First-principles data

- wurtzite BP, at 2.5 GPa: WC (remark: without LO-TO splitting) highest phonon wavenumber at q = 0 (without LO–TO splitting) 830 1/cm; vs measured: BP (zinc blende, F-43m) at ambient pressure: highest zone-centre phonon = 794 cm⁻¹ (300 K, Raman scattering)
- Al1 Ga1 In2 Sb4 [Cm, no. 8]: PET-MAD-S 1.6 (machine-learned potential) (remark: without LO-TO splitting) highest phonon wavenumber at q = 0 (without LO–TO splitting) 307 1/cm